DFT results

When Ca2AsH in P4/mmm is calculated with DFT (PBE), the volume is 22.4 Å³ per atom.

When In4Al3GaP8 in P3m1 is calculated with DFT (PBEsol), the volume is 22.7 Å³ per atom.

We ran DFT (PBEsol) on ZrTaVSi6 in P2 and found that its volume is 14.5 Å³ per atom.

We ran PBE+D3(BJ) on WMoSe2Te2 in Pmn21 and found that its volume is 23.1 Å³ per atom.

We ran MACE-MPA-0 (machine-learned potential) on Ge2SnN4 in Pm and found that its volume is 14.0 Å³ per atom.

We ran rev-vdW-DF2 on TiPtSSe3 in C2/m and found that its volume is 21.3 Å³ per atom.

When HfSnS4 in C2/m is calculated with PBE+D3(BJ), the volume is 22.3 Å³ per atom.

When GeAs3 in Im-3m is calculated with MACE-MPA-0 (machine-learned potential), the volume is 20.2 Å³ per atom.

When 4H-Ge is calculated with DFT-LDA, the volume is 21.8 Å³ per atom. When Ge (Fd-3m) is measured, the volume is 22.63 Å³/atom (298 K, diffraction).

We ran MACE-MPA-0+D3(BJ) (machine-learned potential) on YSb2O4Br in P4/mmm and found that its volume is 15.9 Å³ per atom.

We ran DFT (PBE) on MnFeTe2 in P-3m1 and found that its volume is 19.8 Å³ per atom.

We ran PET-MAD-S 1.6 (machine-learned potential) on ZrMoN2 in P-6m2 and found that its volume is 11.1 Å³ per atom.

When YAl2N3 in Cmc21 is calculated with DFT (PBEsol), the volume is 12.4 Å³ per atom.

We ran PBE+D3(BJ) on Bi2Sb2TeSe5 in Pm and found that its volume is 28.1 Å³ per atom.

We ran DFT (PBEsol) on ordered MoAs0.5P1.5 in Cm and found that its volume is 14.9 Å³ per atom.

We ran MACE-MPA-0 (machine-learned potential) on In3PAsSb in P1 and found that its volume is 30.4 Å³ per atom.